Computed values

With DFT-PBEsol, we obtain for the (116) facet of tetragonal Co2CaSi2 (I4/mmm, tetragonal) (non-spin-polarized) a specific surface energy of 1.79 J m⁻².
With DFT-r2SCAN, we obtain for orthorhombic Pt3CaO6 (Cmmm, orthorhombic) a ρ of 10.08 g/cm³, an energy relative to competing phases of -37 meV/atom and a cohesive energy of 4.86 eV/atom.
With HSE06 with spin-orbit coupling, we obtain for orthorhombic PbSr2 (Pnma, orthorhombic) a signed inversion gap at the HSE06 level (positive if normal, negative if inverted) of 0.10 eV, a HSE06 band gap including spin–orbit coupling of 0.10 eV and a HSE06 topologically non-trivial gap of 0.00 eV.
Calculations on chalcopyrite AlGaN2 (wavelength: 193, thickness: 2000, diameter: 80, bias: 5, gap: HSE06, bands: semilocal) with HSE06, with r²SCAN's spin-orbit correction yield a theoretical absorber energy bandgap (Eg) in the photodiode of 4.23 eV.
Calculations on melilite-type V2CoK2O7 with r²SCAN+U yield a theoretical min. direct gap of 2.78 eV.
With DFT-r2SCAN, we obtain for rhombohedral Re3CN (R3m, rhombohedral) a ρ of 17.40 g/cm³, an energy relative to competing phases of 68 meV/atom, a cohesive energy of 7.02 eV/atom and a DOS(EF) of 0.35 per eV per atom.
Calculations on rhombohedral VLiO3 (R3c, rhombohedral) with an optimally tuned hybrid yield a theoretical energy gap of 3.97 eV. When VLiO3 (C2/c) is measured, the band gap is 3.1 eV (powder, 295 K, diffuse reflectance).
With DFT-HSE06, we obtain for monoclinic Be2La2O5 (C2/c, monoclinic) a theoretical energy gap of 5.67 eV.
Calculations on triclinic CrFe3Bi4O12 (P1, triclinic) with DFT-r2SCAN yield a bulk modulus B of 87 GPa.
Calculations on the (100) facet of cubic ScTe (Fm-3m, cubic) with r²SCAN+rVV10 yield a specific surface energy of 0.43 J m⁻².
Calculations on rhombohedral Sc2Zn4AgNaO8 (R-3m, rhombohedral) with DFT-PBEsol yield a theoretical energy gap of 1.53 eV.
With DFT-r2SCAN, we obtain for rhombohedral CuRh3Y2 (R-3m, rhombohedral) (spin-orbit: if heavy) a r2SCAN logarithmically averaged phonon energy ħω_log, with the spin-orbit coupling correction if any of 13.0 meV, a defect-free London length λL calculated with r2SCAN, including the spin-orbit correction if any of 57 nm, a ξ0 (clean limit, r2SCAN + any SOC correction) of 1784 nm and a product λ⟨ω²⟩ of EPC constant and mean square phonon frequency in r2SCAN, with any SOC correction of 93 meV².
Calculations on MgCo2O4 (R3m) with DFT-r2SCAN yield a degree of cancellation of the positive thermal expansivity contribution by negative-γ phonon modes at room temperature (r2SCAN meta-GGA) of 1 % and a mean linear thermal expansion coefficient at room temperature within the full quasi-harmonic approximation (r2SCAN) of 6.7 ppm/K.
Calculations on monoclinic Be7Ti3Si2 (Cm, monoclinic) with DFT-r2SCAN yield an E_form of -0.37 eV/atom.
With DFT-r2SCAN, we obtain for the (010) facet of monoclinic IrRhNdLaO6 (P2_1, monoclinic) (remark: may be polar) a specific surface energy of 1.61 J m⁻².
Calculations on Hf3Se (Cmcm) with Eliashberg theory (on r²SCAN's linear response, with PBEsol's spin-orbit correction) yield a γ (r2SCAN, with SOC correction if any) of 6.92 mJ/(mol K²), an anisotropic Eliashberg Tc (r2SCAN, with any spin-orbit correction) of 0.3 K, an electron-phonon coupling parameter λel-ph of 0.40, a superconducting critical temperature Tc from the isotropic Eliashberg equations of 0.2 K, a defect-free London length λL calculated with r2SCAN, including the spin-orbit correction if any of 82 nm and a ξ0 (clean limit, r2SCAN + any SOC correction) of 1680 nm.